formula & symmetry & case & measured & method & remark & result \\
\hline
(100)-oriented NbTiO4 surface & I-4m2 & 7.8 Å thick film & - & WC & - & magnetic moment 0.00 μB per atom \\
sodium zinc antimonide (NaZnSb) & P4/nmm & gold-for-zinc substitution (Au_Zn), on 1 of 8 sublattice sites & - & PET-OMat-S (machine-learned potential) & - & substitution energy 0.02 eV \\
(100)-oriented Si2CGe surface & P-4m2 & 5.2 Å thick film & - & PBE+D3(BJ) & - & density of states within about 0.2 eV of the Fermi energy 0.357 states/eV per atom \\
4H-gallium(II) selenide & - & freestanding sheet, 3-layer stack & GaSe (phase not stated): ionisation energy 5.4 eV & PBE0@PBE & - & ionization energy 6.01 eV \\
fcc platinum & - & neutral interstitial nitrogen (N_i), cell size N_atoms = 27 & - & optB86b-vdW & - & density of states within about 0.4 eV of the Fermi energy 1.264 states/eV per atom \\
(11-20)-oriented ZnMgO2 surface & R-3m & 6.0 Å thick film & ZnMgO2 (alloy, P63mc): band gap 4.5 eV (film) & PBEsol & - & calculated band gap 1.09 eV \\
SiSn & Pmm2 & - & - & HSE06 & - & calculated smallest direct gap 0.363 eV \\
SnGe & - & (100) film, about 11 Å thick & - & PBEsol & - & workfunction 4.32 eV \\
AgTaO3 & R-3c & Ti substituting for Ta, 1 in 8 & - & PBEsol & doubtful: the moment doesn't fit the electron count, so bands are partly filled on this k-mesh & total magnetic moment per cell 0.563 Bohr magnetons; highest spin magnetic moment among all atomic sites 0.035 Bohr magnetons \\
ZnMg3O4 & Pm-3m & neutral vacant magnesium site (Va_Mg), cell size N_atoms = 32 & - & LDA & doubtful: the moment doesn't fit the electron count, so bands are partly filled on this k-mesh & total magnetic moment per cell 1.012 Bohr magnetons; highest spin magnetic moment among all atomic sites 0.077 Bohr magnetons \\
(100)-oriented Cd4MgTe5 surface & Imm2 & 7.0 Å thick film & - & PBE & - & calculated smallest direct gap 1.629 eV \\
potassium bromide (KBr) & R-3m & selenium-for-bromine substitution (Se_Br), -2.4% biaxial strain in the (111) plane, 1/16 doping & - & PBE+D3 & - & total magnetic moment per cell 1 Bohr magnetons; highest spin magnetic moment among all atomic sites 0.819 Bohr magnetons \\
FeCo & P2_1/m & - & FeCo (Pm-3m): volume 11.66 Å³/atom (diffraction) & PET-OMat-S (machine-learned potential) & - & atomic volume 11.4 Å^3/atom \\
PtCoGeSi & Pm & - & - & r²SCAN & - & E_f -0.40 eV per atom \\
B2NP & R3m & neutral P-on-B antisite (next to 3 N and 1 P), 28-atom cell & - & r²SCAN & - & calculated largest E_g near the Fermi energy 0.489 eV; calculated ε(lowest unoccupied) − ε(highest occupied) 0.489 eV \\
KLiNb2O6 & C2 & - & - & HSE06@PBE & - & calculated largest E_g near the Fermi energy 5.626 eV; calculated ε(lowest unoccupied) − ε(highest occupied) 5.626 eV \\
magnesium sulphide (MgS) & P6_3mc & (10-10) face, 6.9 Å thick film & - & PBEsol & - & average nearest-neighbour interatomic distance 2.374 angstrom; film thickness measured between the outermost atomic centers 6.707 angstrom; min. internuclear distance 2.330 angstrom \\
NiFe & P-6m2 & neutral Fe vacancy, 36-atom cell, Ni-rich & - & rSCAN & doubtful: it includes the strain energy of another functional's geometry & energy of formation 1.46 eV \\
(11-20)-oriented BiBaLi surface & P-6m2 & 12.1 Å thick film & - & r²SCAN & - & ionization energy 2.99 eV \\
AlBiLaScO6 & R3 & - & - & MACE-MPA-0+D3(BJ) (machine-learned potential) & - & E_f -3.06 eV per atom \\
cinnabar (mercuric sulfide) & P3_221 & (10-10) face, 11.9 Å thick film & - & SCAN & doubtful: it includes the strain energy of another functional's geometry & E_surf 0.28 J m⁻² \\
(100)-oriented RuC2 surface & Pmmn & 6.4 Å thick film & - & r²SCAN+rVV10 & - & density of states within about 0.2 eV of the Fermi energy 0.597 states/eV per atom \\
(11-20)-oriented Bh PtCo surface & - & 6.7 Å thick film & - & LDA & doubtful: it includes the strain energy of another functional's geometry & E_surf 2.62 J m⁻² \\
NiIr3Ge2Si2 & Fmm2 & - & - & SevenNet-0 (machine-learned potential) & - & θ_D from the mean sound velocity 234.9 K \\